Calculations on MgCdSe2 (I-42d) with revPBE yield a directionally averaged hole effective mass (harmonic mean) of 0.387 m₀.
Calculations on Sn2Cs2IBr4Cl (P4/mmm) (1 + 1 superlattice) with r2SCAN yield a directionally averaged hole effective mass (harmonic mean) of 0.071 m₀.
With rVV10, we obtain for a 2D sheet of PbGeSe2Te (two layers, turned 180°, Se over Se) a unit-cell parameter a of 4.235 Å, an average nearest-neighbor distance of 2.789 Å, a vertical distance between the top and bottom atoms of 16.69 Å and a vertical separation of the two layer centers of 9.605 Å.
With RPBE, we obtain for FeNiSeTe (P3m1) (1 + 1 superlattice) a net magnetic moment μ of 0.57 μB/atom.
Calculations on CuZnO2 (P3m1) with MACE-MPA-0 (machine-learned potential) yield a heat of formation of -1.03 eV/atom.
With optB88-vdW, we obtain for WS2 (P63/mmc) an average electron effective mass of 0.57 m₀.
Calculations on cubic caesium lead bromide with PBEsol+D3 yield a directionally averaged hole effective mass (harmonic mean) of 0.110 m₀. When CsPbBr3 (Pnma) is measured, the hole mass is 0.24 m_e (single crystal, angle-resolved photoelectron spectroscopy).
With LDA, we obtain for Al2Ni2RuCuTi2 (P4mm) (2 + 2 superlattice) a density of states N(E) averaged over approximately EF ± 0.4 eV of 0.637 states/eV per atom and a maximum local spin moment of 0.001 μ_B.
Calculations on CrTiN2 (P4/mmm) (1 + 1 superlattice) with MACE-MPA-0 (machine-learned potential) yield a heat of formation of -1.08 eV/atom.
With PBE+D3(BJ), we obtain for a 2D sheet of gallium monoselenide (GaSe) (two layers, parallel, Se over a hollow) a unit-cell parameter a of 3.778 Å, an average nearest-neighbor distance of 2.468 Å, a vertical distance between the top and bottom atoms of 12.79 Å and a vertical separation of the two layer centers of 7.961 Å.
With PBE, we obtain for NiMnIn2 (P4/mmm) an atomic volume of 16.7 Å³ per atom.
With r2SCAN+D3(BJ), we obtain for a 2D sheet of BiInPBr (two layers, turned 180°, Bi over In) (remark: doubtful) a density of states N(E) averaged over approximately EF ± 0.2 eV of 0.189 states/eV per atom.